Calculated properties

When SrZrF6 (Fm-3m) is calculated with r²SCAN, the lowest optical phonon at the zone centre (negative if imaginary) is 21.61 cm⁻¹, the mean electronic relative permittivity is 1.840, the long-wavelength refractive index (mean over directions) is 1.356 and the birefringence (extraordinary less ordinary index) is 0.000. We ran r2SCAN0 on rhombohedral Al2GaB2Sb5 (#160) (uniaxial strain ε = -1.5% along [0001]) and found that its calculated band gap is 1.0 eV. When Rh2In2Sn (P-3m1) (+3% biaxial strain in the (0001) plane, other dimensions held) is calculated with optB86b-vdW, the density of states within about 0.2 eV of the Fermi level is 0.564 states/eV per atom, the energy relative to the unstrained cell is 27.83 meV/atom and the mean in-plane stress, positive in tension is 7.181 GPa. When trigonal Ta2BaSe6 (#162) is calculated with GGA-PBEsol, the electron effective mass is 0.52 electron masses. We ran r²SCAN on trigonal Bi2ZrCu2 (#164) (remark: without LO-TO splitting) and found that its highest zone-center phonon is 204 cm⁻¹. When AgH4MoNSe4 (I-4) is calculated with rVV10, the lowest optical phonon at the zone centre (negative if imaginary) is -171.7 cm⁻¹. We ran PBEsol+D3(BJ) on trigonal Be6S5O (#157) and found that its calculated band gap is 3.2 eV. We ran r2SCAN+D3(BJ)-ATM on tetragonal Rh2Sc2TeS (#115) and found that its energy of mixing from ScRhTe and ScRhS in the F-43m structure is 50.05 meV/atom. When CdHg4Se5 (I-4) is calculated with r²SCAN, the density is 7.394 g/cm³, the mean distance to the nearest neighbour is 2.667 Å, the lattice constant a is 9.761 Å, the lattice constant c is 6.173 Å and the mean distance from the Cd site to its 4 nearest neighbours is 2.657 Å. When RbCdIrCl6 (P312) is calculated with r²SCAN, the volume is 30 Å³ per atom. We ran LDA on trigonal HgBr2 (#156) and found that its formation energy is -0.8 eV per atom. In the lab, HgBr2 (Cmc21) shows a formation enthalpy of -40.5 kcal/mol (298 K). We ran r²SCAN on cubic Ni5Sc (#216) (ε_biax = +0.8% in the (111) plane) and found that its lowest optical phonon at the zone centre (negative if imaginary) is 104.9 cm⁻¹. We ran AM05 on trigonal Mg2GeO4 (#164) (remark: doubtful: it includes the strain energy of another functional's geometry) and found that its formation energy is -2.2 eV per atom. When Ti6C3N2 (C2/m) is calculated with PBEsol+DMFT, the largest lasting moment of a d shell in the paramagnet is 0.075 μB, the largest instantaneous moment of a d shell is 1.508 μB and the mass enhancement of the quasiparticles is 1.127. When monoclinic Zn3CdSe2Te2 (#8) (+3.6% (001) biaxial strain, out-of-plane dimension fixed) is calculated with Stillinger-Weber (force field) (remark: without LO-TO splitting), the highest zone-center phonon is 286 cm⁻¹. When tetragonal ZnPb2MgSe4 (#111) is calculated with HSE, the calculated smallest direct gap is 1.767 eV and the hole mass (harmonic mean over directions) is 0.469 m_e. When orthorhombic Al2Ga2PAs3 (#42) (ε_biax = +1.5% in the (001) plane) is calculated with r²SCAN (remark: without LO-TO splitting), the highest zone-center phonon is 408 cm⁻¹. When orthorhombic AlV5 (#65) is calculated with rMS-RPBEl, the formation energy is -0.1 eV per atom. We ran MACE-MPA-0 (machine-learned potential) on hexagonal Cu3N (#182) (remark: without LO-TO splitting) and found that its highest zone-center phonon is 485 cm⁻¹. In experiments on Cu3N (cubic anti-ReO3, Pm-3m), the highest zone-centre phonon is 629.1 cm⁻¹ (film, FTIR reflectivity and transmissivity). We ran LDA+SOC on CsCl-type ZnSc (remark: doubtful) and found that its mean Fermi velocity is 3.129 10⁵ m/s. When PbB2Se3S (C2) is calculated with GGA-PBEsol, the hole mass (harmonic mean over directions) is 0.420 m_e, the shear modulus (Hill average) is 24.28 GPa, the Young's modulus (Hill average) is 62.06 GPa, the highest zone-centre vibration of the computed cell is 727.4 cm⁻¹, the energy of mixing from PbB2Se4 and PbB2S4 in the I422 structure is 2.987 meV/atom and the Poisson's ratio (Hill average) is 0.278. When cubic CuNi (#221) is calculated with r²SCAN (remark: without LO-TO splitting), the highest zone-center phonon is 273 cm⁻¹. We ran rev-vdW-DF2 on CaIr2Al3 (P4/mmm) and found that its elastic constant C33 is 163.6 GPa, its elastic constant C44 is 83.78 GPa, its Poisson's ratio (Hill average) is 0.225, its longitudinal speed of sound in a polycrystal is 5.135 km/s, its transverse speed of sound in a polycrystal is 3.061 km/s and its elastic Debye temperature is 395.8 K. When cubic FeNaCs2Cl6 (under +2.25% shear between [001] and [110]) is calculated with MACE-MPA-0 (machine-learned potential), the energy relative to the unstrained cell is 0.400 meV/atom and the shear stress is 0.198 GPa.